Formula & Symmetry & Case & Theory & Remark & Result & experiment \\
\hline
BiPTe$_{2}$IBr & Pm & - & PET-OMat-S+D3(BJ) (machine-learned potential) & - & volume 31.8 Å³ per atom & - \\
SrSnTe$_{2}$ & R$\bar{3}$m & - & GGA-PBEsol & doubtful & relative permittivity ε$_{r}$ (electronic contribution, averaged over directions) 11.69; lattice thermal conductivity (κ$_{xx}$ + κ$_{yy}$ + κ$_{zz}$)/3 at 300 K 2.703 W/m-K; κ$_{L}$ (⊥ c, 300 K) 2.556 W/m-K; κ$_{L}$ along the c axis at 300 K 2.998 W/m-K; orientation-averaged phonon thermal conductivity at 300 K for isotopically pure material 2.737 W/m-K; polarization-averaged long-wavelength refractive index 3.420 & - \\
Li$_{2}$Hg$_{2}$PSb & R3m & uniaxial [1$\bar{1}$00] strain of -1.5% & OFR2 & - & density of states within about 0.2 eV of the Fermi energy 0.082 states/eV per atom & - \\
Sc$_{4}$Au$_{3}$In & R$\bar{3}$m & -2% (10$\bar{1}$0) biaxial strain & r2SCAN+SOC & - & calculated electronic band gap 0.00 eV & - \\
KLi$_{2}$F$_{3}$ & I4/mmm & - & HSE & - & CBM effective mass 0.61 m_0 & - \\
TiSiC2 & P-4m2 & - & HSE & - & calculated E$_{g}$^dir 1.636 eV & - \\
CaLa2Zn3 & P4/mmm & - & r²SCAN & - & density of states within about 0.2 eV of the Fermi energy 0.754 states/eV per atom & - \\
InGa2AlAs4 & P3m1 & - & HSEsol & - & calculated electronic band gap 0.98 eV & - \\
caesium hexafluorozirconate (Cs$_{2}$ZrF$_{6}$) & P$\bar{3}$m1 & - & r²SCAN & - & volume 19.5 Å³ per atom & volume = 19.81 Å³/atom (diffraction) \\
Pb$_{6}$S$_{5}$Se & P$\bar{3}$m1 & - & GGA-PBEsol & - & polycrystalline shear modulus in the Voigt-Reuss-Hill approximation 32.37 GPa; polycrystalline Young's modulus (Hill) 81.97 GPa; C$_{11}$ 99.51 GPa; C$_{12}$ 30.06 GPa; C$_{13}$ 45.56 GPa & - \\
La3Zn2Sn2 & Immm & - & MACE-MPA-0 (machine-learned potential) & - & volume 28.8 Å³ per atom & - \\
Mg6Hf2ZrIn3 & C2/m & at 8 GPa & MACE-MPA-0 (machine-learned potential) & without LO-TO splitting & ω$_{max}$(Γ) 283 1/cm & - \\